DFT results

| formula | symmetry | case | expt. | theory | remark | result |
|---|---|---|---|---|---|---|
| Ti3MoRu3Co | P4mm | - | - | r2SCAN meta-GGA | - | elastic constant C13 162.1 GPa; elastic constant C33 356.6 GPa; elastic constant C44 103.8 GPa; largest spin moment on one atom 1.764 μB; Poisson's ratio (Hill average) 0.296; longitudinal speed of sound in a polycrystal 6.493 km/s |
| MgTiCdGa | Pmmm | (010) in-plane biaxial strain of -1% | - | LDA+SOC | - | density of states within about 0.2 eV of the Fermi level 0.488 states/eV per atom; mean Fermi velocity 4.159 10⁵ m/s |
| HfFeBC | P4/nmm | - | - | DFT-LDA | not the ground state | density of states within about 0.2 eV of the Fermi level 0.376 states/eV per atom; spin polarisation near the Fermi level -37.69 %; largest spin moment on one atom 1.266 μB |
| CaWSe4 | P2/c | - | - | GGA-PBEsol | - | formation energy -0.69 eV per atom |
| Na2CuF4 | P21/c | - | - | PBEsol+U | - | largest spin moment on one atom 0.787 μB |
| In4GeS3 | I4/mmm | - | - | r2SCAN meta-GGA | - | formation energy -0.44 eV per atom |
| Cu2Pt | P-3m1 | - | - | GGA-PBEsol | - | theoretical band gap 0.00 eV |
| Sc2Ni2Zn | Immm | (010) in-plane biaxial strain of -0.75% | - | r2SCAN meta-GGA | - | lattice constant a 4.048 Å; lattice constant b 5.184 Å; lattice constant c 7.417 Å; density 5.819 g/cm³; mean distance to the nearest neighbour 2.479 Å; shortest distance from Zn to its first shell of neighbours 2.470 Å |
| silica | C2/m | - | SiO2 (P42/mnm): optical gap 8.75 eV (single crystal, 290 K, optical absorption threshold) | r2SCAN meta-GGA | - | theoretical smallest direct gap 6.891 eV |
| Ba2Ca2PBiS | I4mm | - | - | r2SCAN meta-GGA | - | formation energy -1.49 eV per atom |
| ZrSi5Ge6 | C222 | - | - | HSE06 hybrid DFT | doubtful: it includes the strain energy of another functional's geometry | formation energy 0.17 eV per atom |
| W7Rh6 | R-3m | on the lattice of Hf7Rh6 | - | r2SCAN meta-GGA | - | density of states within about 0.4 eV of the Fermi level 0.895 states/eV per atom |
| SnSTe | I212121 | - | - | AM05 | doubtful: it includes the strain energy of another functional's geometry | formation energy -0.17 eV per atom |
| PbS2 | P21/c | - | - | HSE06 hybrid DFT | - | theoretical band gap 1.62 eV |
| WS2 | P-6m2 | at 2 GPa | WS2 (P-6m2): optical gap 1.98 eV (film, 1 layer, 300 K, photoluminescence) | DSH | - | theoretical band gap 1.60 eV |
| Cu3Au-type PtCu3 | - | [110] axis strained uniaxially by -1.5% | - | rVV10 | doubtful | mean Fermi velocity 5.078 10⁵ m/s |
| RhTeBr | P3m1 | - | - | PBEsol+DMFT | - | largest lasting moment of a d shell in the paramagnet 0.027 μB; largest instantaneous moment of a d shell 1.153 μB |
| Zr2TaVGe2 | Immm | - | - | GGA-PBEsol | - | density of states within about 0.2 eV of the Fermi level 0.510 states/eV per atom |
| fcc argon | - | - | - | HSE06+D3 | - | volume 42.8 Å³ per atom |
| Au2SnBi | R-3m | - | - | rMS-RPBEl | doubtful: it includes the strain energy of another functional's geometry | energy relative to the Cm structure 60.72 meV/atom |
| CrMnCo4Al2 | R-3m | - | - | PET-OMat-S (machine-learned potential) | - | elastic constant C44 84.59 GPa; Poisson's ratio (Hill average) 0.280; longitudinal speed of sound in a polycrystal 6.684 km/s; transverse speed of sound in a polycrystal 3.692 km/s; elastic Debye temperature 541.3 K |
| FeGa2 | Fddd | - | - | LMBJ | - | theoretical band gap 0.20 eV |
| PTe | Cmcm | - | - | r2SCAN+rVV10 | - | density 5.349 g/cm³; mean distance to the nearest neighbour 2.513 Å; lattice constant a 3.076 Å; lattice constant b 11.29 Å; lattice constant c 5.672 Å; mean distance from the P site to its 3 nearest neighbours 2.730 Å |
| InGa2TeSe2 | - | free-standing 2D crystal, uniaxially strained in-plane by +3%, normal to a shortest lattice vector | - | SCAN | - | hole mass (harmonic mean over directions) 0.250 m_e |